Computed values

wurtzite cadmium sulfide, +4.5% shear deformation between [11-20] and [0001]; PBE; calculated direct gap Eg,dir: 1.046 eV [experiment: unstrained CdS (P63mc): band gap 2.42 eV]
GaB3N4 [C2/m, no. 12]; rev-vdW-DF2; calculated Eg: 1.51 eV
AlFeO3 [R3c]; PBEsol (remark: not the ground state); average volume per atom: 9.3 A^3/atom [experiment: AlFeO3 (Pna21): volume 9.85 Å³/atom (298 K, diffraction)]
Na2CoGeO4 [Pmn2_1, no. 31], ferromagnetic; WC; max. atomic spin moment ms: 2.319 μB [experiment: Na2CoGeO4 (phase not stated): ordered moment 3 μB (for Co, 1.2 K)]
potassium hexafluoromolybdate(III) (K3MoF6) [Fm-3m, no. 225], P = 15 GPa; PBEsol; max. atomic spin moment ms: 2.471 μB
Fe3Co2Pd2 [R3m], -3.6% uniaxial strain along [0001]; LDA; cell length a: 2.613 Å; c-axis lattice parameter: 41.31 Å; mass per unit volume: 10.16 g cm⁻³; average distance from each atom to its closest neighbor: 2.418 Å; shortest Fe–neighbor distance in the first coordination shell: 2.332 Å; distance from iron to the furthest atom in its first coordination sphere: 2.613 Å
GeSi2 [P-3m1, no. 164], biaxial ε∥ = +1%, (0001) plane; GFN1-xTB (tight binding); me*: 0.32 m0
Pd8PI [P-4, no. 81]; LDA (remark: doubtful: it includes the strain energy of another functional's geometry); formation energy per atom: -0.15 eV/atom